Q: What does PBEsol give for CoNi$_{2}$(0001) surface [P$\bar{3}$m1, #164] (t$_{film}$ = 18.0 Å)?
A: The computed electronic band gap is 0.00 eV.

Q: What does PW91 give for orthorhombic B$_{2}$Ru(100) surface (t$_{film}$ = 4.3 Å)?
A: The computed electronic band gap is 0.00 eV.
In experiments on bulk B2Ru (Pmmn), the band gap is 0 eV (a metal, no gap).